| Crystal | Symmetry | System | expt. | Method | Remark | Result |
|---|---|---|---|---|---|---|
| tetragonal Ti3ReNi2 | P4/mmm | - | - | RPA@r2SCAN | - | energy of formation -0.39 eV per atom |
| tetragonal K2MnCl4Br2 | I4/mmm | - | - | GGA-PBEsol | doubtful | hole mass (harmonic mean over directions) 1.175 m_e |
| wurtzite cadmium(II) oxide | - | +4.5% biaxial strain parallel to (10-10) | unstrained CdO (Fm-3m): volume = 12.95 Å³/atom (diffraction) | r2SCAN+D4 | - | volume 16.3 Å³ per atom |
| trigonal potassium tellurite | P321 | - | - | DD-r2SCANH | - | calculated smallest direct gap 6.699 eV |
| Rb3AuBr2 | I4/mmm | - | - | GGA-PBEsol | - | lowest optical phonon at the zone centre (negative if imaginary) 20.03 cm⁻¹; mean electronic relative permittivity 2.993; long-wavelength refractive index (mean over directions) 1.730; birefringence (extraordinary less ordinary index) -0.033 |
| Al5P4As | I-4m2 | - | - | GGA-PBEsol | - | transverse speed of sound in a polycrystal 4.095 km/s; elastic Debye temperature 492.5 K |
| cubic YZrF6 | Fm-3m | under uniaxial strain of +1.5% in the [110] direction | - | r2SCAN+rVV10 | - | volume 19.5 Å³ per atom |
| MnP-type tungsten phosphide | Pnma | +4.5% biaxial strain parallel to (001) | - | r²SCAN | - | lowest optical phonon at the zone centre (negative if imaginary) 105.6 cm⁻¹ |
| monoclinic indium germanate | - | +1.5% biaxial (001) strain at constant perpendicular cell length | unstrained In2Ge2O7 (C2/m): band gap = 4.43 eV | HSE06 | - | calculated band gap 3.62 eV |
| BaGaAl | P4/nmm | - | - | r²SCAN | - | lattice constant a 4.493 Å; lattice constant c 8.282 Å; density 4.648 g/cm³; mean distance to the nearest neighbour 2.941 Å; mean distance from Al to its 4 nearest neighbours 2.730 Å |
| tetragonal zinc(II) oxide | I4/m | - | ZnO (wurtzite, P63mc): electronic permittivity = 3.75, refractive index = 2.029 (300 K, one of two principal indices) | GGA-PBEsol | doubtful | mean electronic relative permittivity 4.183; long-wavelength refractive index (mean over directions) 2.045 |
| tetragonal CrFe2Pd2 | I4/mmm | - | - | GGA-PBEsol | doubtful | lowest optical phonon at the zone centre (negative if imaginary) 100.8 cm⁻¹ |
| Cd3HgS2Te2 | R3m | - | - | r²SCAN | without LO-TO splitting | top optical phonon 274 cm⁻¹ |
| rhombohedral manganese metasilicate | R-3 | +0.8% biaxial strain parallel to (0001) | unstrained MnSiO3 (rhodonite, P-1): refractive index = 1.72 (single crystal, at 589 nm, mean of the principal indices) | HSE06+BSE | - | binding energy of the lowest direct exciton 1.139 eV; energy of the lowest bright exciton 4.087 eV; refractive index at 589 nm with excitons 1.880 |
| rhombohedral GeSc2STe3 | R3m | - | - | LDA | - | density of states within about 0.2 eV of the Fermi level 0.273 states/eV per atom |
| monoclinic SrC2N2Se2 | C2/c | - | - | GGA-PBEsol | - | calculated band gap 3.21 eV |
| trigonal RbPdO6Br | P312 | - | - | r²SCAN | - | density 4.406 g/cm³; mean distance to the nearest neighbour 1.942 Å; lattice constant a 5.001 Å; lattice constant c 6.400 Å; mean distance from the Rb site to its 6 nearest neighbours 2.845 Å |
| tetragonal CsRbOsO4 | I-4 | - | - | HISS+SOC | doubtful | mean electron mass 3.16 electron masses |
| Al2Ga4PAs5 | Pmm2 | - | - | r²SCAN | - | volume 22.4 Å³ per atom |
| tetragonal lithium aluminum disulfide | P-4m2 | - | - | r²SCAN | - | energy of formation -1.47 eV per atom |
| rhombohedral MgZn4S4Se | R3m | +1% biaxial strain parallel to (0001) | - | PET-OMat-S (machine-learned potential) | - | energy relative to the unstrained cell 1.705 meV/atom; mean in-plane stress, positive in tension 1.246 GPa |
| hexagonal manganese monogermanide | P6/mmm | constrained to the MnSn lattice | unstrained MnGe (B20, P213): ordered moment = 1.81 μB (for Mn, neutron powder diffraction) | r²SCAN | - | density of states within about 0.2 eV of the Fermi level 0.747 states/eV per atom; spin polarisation near the Fermi level -35.28 %; largest spin moment on one atom 3.742 μB |
| monoclinic ScGaBi2S6 | Pm | - | - | GGA-PBEsol | - | hole mass (harmonic mean over directions) 0.619 m_e; shear modulus (Hill average) 16.29 GPa; Young's modulus (Hill average) 42.59 GPa; highest zone-centre vibration of the computed cell 343.4 cm⁻¹; energy of mixing from ScBiS3 and GaBiS3 in the P21/m structure 22.38 meV/atom; Poisson's ratio (Hill average) 0.307 |
| rhombohedral Sb4Se3 | R-3m | - | - | MACE-MPA-0+D3(BJ) (machine-learned potential) | without LO-TO splitting | top optical phonon 177 cm⁻¹ |